Calculated properties

Ga1 Se1 Te1 Tl1 in No. 69, -2% uniaxial strain along [100] / GGA-PBE / directionally averaged hole effective mass (harmonic mean) 0.509 m_0 / strain energy per atom 2.452 meV/atom / σ_uniaxial (tensile > 0) -1.264 GPa
ordered In₀.₅Al₀.₅N in No. 160, at 6 GPa / GW (G0W0 from PBEsol) / calculated Eg (direct) 1.942 eV [observed: In0.5Al0.5N (alloy, wurtzite, P63mc): optical gap = 2.56 eV (film, sputtered on sapphire, degenerate n-type 10^20-10^21 cm-3, Burstein-Moss shifted)]
Ag1 Al1 in No. 12, -1% biaxial strain in the (100) plane / PET-MAD-S 1.6 (machine-learned potential) / atomic volume 16 Å^3/atom [observed: unstrained Ag1 Al1 (R-3m): volume = 17.18 Å³/atom (diffraction)]
Ag1 Cd1 Mg2 in No. 225 / r²SCAN / electronic density of states near the Fermi level (within about 0.2 eV) 0.254 states/eV per atom / avg. Fermi velocity vF 13.28 10⁵ m/s
Al1 Br1 Li1 P1 in No. 160 / PBEsol+SOC / electronic density of states near the Fermi level (within about 0.2 eV) 0.288 states/eV per atom / avg. Fermi velocity vF 2.429 10⁵ m/s
ordered SnSe₀.₅Te₀.₅, 2D sheet / LDA / calculated Eg (direct) 0.418 eV
C2 Si1 W1 in No. 156 / GGA-PBEsol / lattice constant a 3.089 Å / lattice parameter c 22.17 Å / ρ 8.554 g/cm3 / average distance from each atom to its closest neighbor 1.931 Å / shortest W–X distance (X in the first shell) 1.970 Å / longest W–X distance (X = first-shell neighbor) 2.107 Å
ordered InP₀.₅As₀.₅ in No. 115 / SevenNet-l3i5+D3(BJ) (machine-learned potential) / second-order elastic constant C44 32.39 GPa / VRH Poisson's ratio 0.300 / Vickers hardness predicted by an empirical model 4.224 GPa / polycrystalline longitudinal sound velocity 4.357 km s⁻¹ / shear sound speed (polycrystalline) 2.331 km s⁻¹ / θD from elastic constants 258.2 K
Hf1 O8 Ti2 V1 in No. 8 / GGA-PBE / maximum local spin moment 0.931 Bohr magnetons
CuInW2O8 in C2/c, -1.2% biaxial strain in the (100) plane / GGA-PBEsol / lattice constant a 9.664 Å / lattice constant b 11.49 Å / lattice parameter c 4.920 Å / ρ 8.195 g/cm3 / average distance from each atom to its closest neighbor 1.896 Å / shortest In–X distance (X in the first shell) 2.120 Å [observed: CuInW2O8 (C2/c): a = 9.658, b = 11.65, c = 4.986 Å (X-ray diffraction, on the paper's own axes)]
hcp Cd in P63/mmc, at 6 GPa / LDA / calculated band gap 0.0 eV [observed: Cd (P63/mmc) at ambient pressure: band gap = 0 eV (a metal, no gap)]
Al2 Ba1 O6 Ti1 in No. 155 / MACE-MPA-0 (machine-learned potential) (remark: without LO-TO splitting) / highest phonon wavenumber at q = 0 (without LO–TO splitting) 769 cm⁻¹
ordered W₀.₅Mo₀.₅Se₂, 2D sheet / GGA-PBE / directionally averaged hole effective mass (harmonic mean) 0.531 m_0
Nd2NiO4 in Fmmm, at 10 GPa / GGA-PBEsol / longest Nd–X distance (X = first-shell neighbor) 2.654 Å / change in cell volume -5.177 %
ordered CdS₀.₅Se₀.₅ in No. 156, +2.4% biaxial strain in the (10-10) plane / Stillinger-Weber (force field) / atomic volume 27 Å^3/atom
rock-salt SnP in Fm-3m / r²SCAN (remark: doubtful: it includes the strain energy of another functional's geometry) / E_f 0.0 eV/atom